Simulation summary

r2SCAN+rVV10 run on YTaO4 (P2/c) finished: volume = 12 Å³/atom [experiment: volume = 12.21 Å³/atom (diffraction)]
DFT (PBE) run on HfZrNb3CN4 (Imm2), -2% biaxial strain in the (001) plane finished: volume = 11 Å³/atom
DFT (PBE) run on Cu1 F12 Ni1 Rh2 (P-1, #2) finished: volume = 13 Å³/atom
MACE-MPA-0 (machine-learned potential) run on Nb1 O6 Pb2 Ti1 (P4/mmm, #123) finished: volume = 13 Å³/atom
PET-OMAD-S (machine-learned potential) run on ordered Ge₀.₅Si₀.₅O₂ (P6₃, #173), uniaxial strain ε = +3% along [0001] finished: volume = 17 Å³/atom
PET-OMAD-S (machine-learned potential) run on W4Hf3Si5 (Cm), +0.75% biaxial strain in the (001) plane finished: volume = 16 Å³/atom
PET-MAD-S 1.6+D3(BJ) (machine-learned potential) run on ordered SnS₀.₅Se₁.₅ (P3m1, #156) finished: volume = 25 Å³/atom
PET-OMat-S (machine-learned potential) run on Sc3InN4 (R-3m), +0.8% uniaxial strain along [0001] finished: volume = 12 Å³/atom
DFT (PBEsol) run on ordered InP₀.₂₅As₀.₅Sb₀.₂₅ (Cm, #8) finished: volume = 29 Å³/atom
DFT (PBEsol) run on Hf2WVO8 (Cmmm) finished: volume = 12 Å³/atom
DFT (PBE) run on Ge1 Mg1 O2 (Cmc2₁, #36) finished: volume = 12 Å³/atom
PET-OMat-S (machine-learned potential) run on elemental silver (C2/m, #12) finished: volume = 18 Å³/atom [experiment: Ag (Fm-3m): volume = 17.06 Å³/atom (diffraction)]
DFT (PBE) run on potassium iron trifluoride (Pm-3m, #221) (remark: not the ground state) finished: volume = 14 Å³/atom [experiment: volume = 13.98 Å³/atom (diffraction)]
optB88-vdW run on MoReS2Se2 (P3m1), at 4.5 GPa finished: volume = 18 Å³/atom
RPBE run on Al5 Cu1 Ni1 Pt2 (P3m1, #156) finished: volume = 17 Å³/atom
MACE-MPA-0+D3(BJ) (machine-learned potential) run on Nb1 O5 Ta1 (Pmc2₁, #26) (remark: doubtful: it relaxed to a cell whose proportions differ from the given one's by over 8%) finished: volume = 16 Å³/atom
PET-OMat-S (machine-learned potential) run on quartz (silicon dioxide) (P3₂21, #154), 1.5 GPa finished: volume = 13 Å³/atom [experiment: SiO2 (P3221) at ambient pressure: volume = 12.56 Å³/atom (diffraction)]
PBE+U run on Cs2NaCrF6 (Fm-3m) finished: volume = 17 Å³/atom [experiment: Cs2NaCrF6 (R-3m): volume = 16.88 Å³/atom (diffraction)]
DFT (r2SCAN) run on anatase (titania) finished: volume = 11 Å³/atom [experiment: volume = 11.36 Å³/atom (diffraction)]
DFT (PBE) run on Ta2TiC3 (Immm), -1% biaxial strain in the (010) plane finished: volume = 11 Å³/atom
PET-MAD-S 1.6 (machine-learned potential) run on SnO2 (P6222) finished: volume = 23 Å³/atom [experiment: SnO2 (P42/mnm): volume = 11.92 Å³/atom (diffraction)]
DFT (PBE) run on As1 Bi1 Na6 (P-6m2, #187) finished: volume = 29 Å³/atom
SevenNet-0 (machine-learned potential) run on Bi1 Hf2 Li1 O6 (R3, #146) finished: volume = 13 Å³/atom
rSCAN run on C3 Hf2 Ti1 (I4/mmm, #139) finished: volume = 12 Å³/atom
PET-OMAD-S (machine-learned potential) run on ordered Hf₀.₂₅Ti₀.₂₅Zr₀.₅O₂ (P-42m, #111), uniaxial strain ε = -3% along [001] finished: volume = 11 Å³/atom
vdW-DF-C09 run on N2 O1 Si1 Ti1 (Cc, #9), 4 GPa finished: volume = 13 Å³/atom
DFT (PBEsol) run on alpha-gallia (R-3c, #167), ε_biax = -1.2% in the (0001) plane finished: volume = 10 Å³/atom [experiment: unstrained Ga2O3 (C2/m): volume = 10.44 Å³/atom (273 K, diffraction)]
DFT (PBEsol) run on hcp titanium finished: volume = 17 Å³/atom [experiment: volume = 17.64 Å³/atom (diffraction)]
DFT (r2SCAN) run on alpha-rhombohedral elemental boron, uniaxial strain ε = -0.75% along [1-100] finished: volume = 7 Å³/atom [experiment: unstrained B (R-3m): volume = 7.32 Å³/atom (diffraction)]
PET-MAD-S 1.6+D3(BJ) (machine-learned potential) run on ordered W₀.₇₅Mo₀.₂₅Se₂ (Imm2, #44), ε_biax = -1.5% in the (010) plane finished: volume = 20 Å³/atom
DFT (PBEsol) run on CaMg4Sc (P-6m2) finished: volume = 25 Å³/atom
PET-OMat-S (machine-learned potential) run on ordered SrZr₀.₅Hf₀.₅O₃ (P4/mmm, #123), 4 GPa finished: volume = 14 Å³/atom